Within rVV10, NbTe₂ (P6₃/mmc) (remark: without LO-TO splitting) is found to have an ω_max(Γ) of 243 cm-1. In experiments on NbTe2 (monoclinic distorted 1T, C2/m), the highest zone-centre phonon is 254.1 cm⁻¹ (Raman spectroscopy).

Within LDA, sphalerite-type CdSe (under uniaxial strain of +1.5% in the [110] direction) (remark: without LO-TO splitting) is found to have an ω_max(Γ) of 177 cm-1. As measured, unstrained CdSe (zincblende, F-43m) has a zone-centre TO phonon of 169 cm⁻¹ (300 K).

ZnRuGa (Pmmm) was studied in LDA (remark: without LO-TO splitting), where its ω_max(Γ) equals 315 cm-1.

Within PBEsol, SrAu₄P₂ (R3̄m) (remark: without LO-TO splitting) is found to have an ω_max(Γ) of 226 cm-1.